[HSE06+D3] ilmenite AgSbO3: calculated direct gap Eg^dir = 1.97 eV, ρ_calc = 6.84 g/cm^3, energy relative to the most stable decomposition products = 19 meV/atom [expt.: AgSbO3 (Fd-3m): band gap 2.3 eV (powder, spectroscopic ellipsometry)]